First-principles data

crystal	symmetry	system	functional	result	expt.
tetragonal CeGa6	P4/nbm	-	PBE	mean atomic volume 20 Å³ per atom	volume 20.07 Å³/atom (diffraction)
monoclinic Ni2STaTe2	P2_1/m	-	r²SCAN+rVV10	exfoliation energy 22.1 meV/Å^2; IP of the freestanding monolayer 4.83 eV; net sheet magnetisation of a free-standing layer 0 μB per nm²; computed Eg(monolayer) − Eg(bulk) 0.00 eV; work function difference ΔΦ between the two faces of a free-standing layer 0.00 eV	-
Fe2NiSi6	Cmmm	-	PBE	formation energy per atom -0.3 eV per atom	-
trigonal AgCr2K3O8	P-3m1	-	r²SCAN+rVV10	magnetic moment per atom 0.0 μB/atom	-
Pd3P2S8	P-3m1	-	HSE06	computed direct band gap 2.80 eV	-
monoclinic AgCuF8	C2/m	-	PBE	magnetic moment per atom 0.0 μB/atom	-
Tl5Tm2Bi3Te10	Cmcm	-	r²SCAN+rVV10	formation energy per atom -0.7 eV per atom	-
rhombohedral BrNbSe	R3m	-	r²SCAN+D4	site magnetic moment (max.) 0.45 Bohr magnetons; magnetic polarization J 0.08 T; FM stabilisation energy against the most favourable competing order 0.0 meV per magnetic atom	-
orthorhombic CdCsKO2	Pnma	-	r2SCAN	mean atomic volume 21 Å³ per atom	-
tetragonal GaLiO2	P4/mmm	-	PBE	density ρ 5.21 g cm⁻³; E_hull (compound itself excluded from the hull) 233 meV per atom; E_coh 4.40 eV per atom	GaLiO2 (orthorhombic, Pna21): density 4.175 g/cm³
hexagonal GeO2	-	NM calculation	r2SCAN	density ρ 4.25 g cm⁻³; E_coh 4.89 eV per atom	GeO2 (hexagonal, P3121): cohesive energy 4.9094 eV per atom (0 K); GeO2 (trigonal, C8 type, P3121): density 4.23 g/cm³
Li5CuO4	C2/m	-	HSE06	computed energy gap 2.7 eV	-
cubic AgPb3	Pm-3m	-	r2SCAN	magnetic moment per atom 0.0 μB/atom	-
KCuZrS3	Cmcm	-	HSE06	computed direct band gap 1.52 eV	optical gap 1.4 eV (at an unstated temperature, by diffuse reflectance, on a powder)
monoclinic Fe3N12W7	C2/m	-	PBEsol	formation energy per atom -0.5 eV per atom	-
trigonal BaMgNa2O8P2	P-3	-	HSE06	computed energy gap 7.1 eV	-
hexagonal BCo3FeY	P6/mmm	-	r2SCAN	mean atomic volume 13 Å³ per atom	-
orthorhombic Li2NaO4Ta	Pmn2_1	-	r2SCAN	mean atomic volume 12 Å³ per atom	-
monoclinic I5La4Os	C2/m	-	r²SCAN+rVV10	mean atomic volume 38 Å³ per atom	-
SrMnP2	Cmme	transition: Néel	r²SCAN fit to orders, Monte Carlo	Néel temperature from energy mapping 539 K	-
hexagonal B2LaNi3	P6/mmm	-	PBE	mean atomic volume 12 Å³ per atom	-
trigonal CaCl2	P-3m1	-	DD-RSH-CAM	computed energy gap 9.0 eV	CaCl2 (Pnnm): band gap 10.5 eV (single crystal, XPS and quantum yield)
calcite-type BGaO3	R-3c	-	PBEsol, quasi-harmonic to first order	αL (directional mean, 300 K, PBEsol) 6.3 10⁻⁶/K; PBEsol mean coefficient of linear thermal expansion (CLTE) between 300 and 1000 K 8.0 10⁻⁶/K; mode-averaged Grüneisen parameter at room temperature calculated with the PBEsol functional 1.22; axial thermal expansivity αa at room temperature using the PBEsol functional 3.6 10⁻⁶/K; αb (300 K, PBEsol) 3.6 10⁻⁶/K; CTE ∥ c at room temperature (PBEsol) 11.8 10⁻⁶/K	-
hexagonal B2Ru3Sm	P6/mmm	-	PBE	bulk modulus B0 220 GPa	-